[GGA-PBE] CrMoN2 (P-3m1, #164), +2.4% biaxial strain in the (0001) plane (remark: doubtful): V/N = 9.5 Å³/atom
[GGA-PBEsol] SnPbSi2O8 (Imm2, #44), at 5 GPa: hole conductivity effective mass (directional harmonic mean) = 1.412 m0
[PET-OMat-S+D3(BJ) (machine-learned potential)] ordered Ga0.625Al0.375Se (P3m1, #156), +1% biaxial strain in the (0001) plane: E_strained − E_unstrained = 1.687 meV per atom, avg. in-plane stress (+ = tension) = 1.084 GPa
[r²SCAN] Mo2S3Se, sheet: lattice constant a = 3.216 Å, unit-cell parameter b = 5.566 Å, mean nearest-neighbour distance = 2.424 Å, distance between the outermost atomic planes = 3.259 Å, shortest Mo–neighbor distance in the first coordination shell = 2.397 Å, distance from Mo to its farthest first-shell neighbor = 2.532 Å
[GGA-PBEsol] NaCu3O2 (R-3m, #166), at 10 GPa: V/N = 12.9 Å³/atom
[r²SCAN] CoSe (P6_3/mmc, #194), -3.6% uniaxial strain along [0001], other dimensions held: minimum optical phonon frequency ω_min at the Γ point (imaginary modes negative) = 102.3 cm^-1
[GGA-PBEsol] orthorhombic BaH2, +2.4% uniaxial strain along [100], other dimensions held: static dielectric constant ε_0 = 10.8
[GGA-PBE] AlGa5N6 (P31m, #157): V/N = 11.6 Å³/atom
[HSEsol] AuCrO2 (C2/m, #12): calculated bandgap energy = 2.01 eV
[GGA-PBE] Co2RuSi (Fm-3m, #225): density of states within about 0.2 eV of the Fermi energy = 1.220 states/eV per atom, average Fermi velocity = 2.396 10⁵ m/s, degree of spin polarisation around E_F = -53.13 %, largest on-site spin moment = 1.383 μ_B
[PBE+D3] ordered Sn0.75Si0.25 (P3m1, #156): V/N = 32.1 Å³/atom
[revPBE+D3] InAlO3 (Pm-3m), on the lattice of LaAlO3: density of states within about 0.2 eV of the Fermi energy = 0.260 states/eV per atom
[GGA-PBE] HInO2 (Pmn21): calculated bandgap energy = 1.75 eV [experiment: optical gap 3.7 eV (at an unstated temperature, by diffuse reflectance, on a powder)]
[SCAN] InAlS3 (Cm, #8) (remark: doubtful): electron band mass = 0.52 m0
[PBEsol+U] CdSn3O4, sheet (remark: doubtful): ionization energy = 5.18 eV
[PET-OMAD-S (machine-learned potential)] Ge5Si (Imm2, #44), +1.5% biaxial strain in the (001) plane: E_strained − E_unstrained = 3.501 meV per atom, avg. in-plane stress (+ = tension) = 1.658 GPa